Computed values

compound  symmetry  functional  remark  net magnetic moment [μB/atom]  observed
Mn2FeReO6  P21/c  DFT (r2SCAN)  -  0.3  saturation moment per atom 0.5 μB (magnetisation)
PbPr2I2  R-3m  r2SCAN+rVV10  4f moments left out  0.0  -
Fe7Tc(PO4)8  Pm  r2SCAN+U  the magnetic order is undecided  0.0  -
Tb32CuPo31  Pm-3m  r2SCAN+rVV10  4f moments left out  0.0  -
BiGeSe<sub>3</sub>  P-31m, No. 162  HSE06+D3  -  0.0  -
CH<sub>5</sub>PO<sub>3</sub>N<sub>2</sub>  P-1, No. 2  HSE06+D3  -  0.0  -
CaAg2Bi2  P4/nmm  DFT (r2SCAN)  -  0.0  -
NiAuC<sub>4</sub>N<sub>4</sub>  Cmcm, No. 63  r2SCAN+rVV10  -  0.0  -
LaAg<sub>4</sub>In<sub>3</sub>Se<sub>8</sub>O<sub>32</sub>  C2/m, No. 12  DFT (r2SCAN)  -  0.0  -
FeSi<sub>35</sub>C<sub>36</sub>  P3m1, No. 156  DFT (r2SCAN)  the magnetic order is undecided  0.1  -
Be<sub>3</sub>Fe<sub>2</sub>B  P6<sub>3</sub>/mmc, No. 194  DFT (r2SCAN)  -  0.8  -
Sc<sub>3</sub>AsTe<sub>3</sub>  Pm-3m, No. 221  r2SCAN+rVV10  -  0.0  -
LiV2O4  Fd-3m  DFT (r2SCAN)  -  0.4  -
ZrAu3  Pmmn  DFT (r2SCAN)  -  0.0  -
Fe2Ga3  I4/mmm  DFT (r2SCAN)  -  0.0  -
Ta5Nb5W2  C2/m  DFT (r2SCAN)  -  0.0  -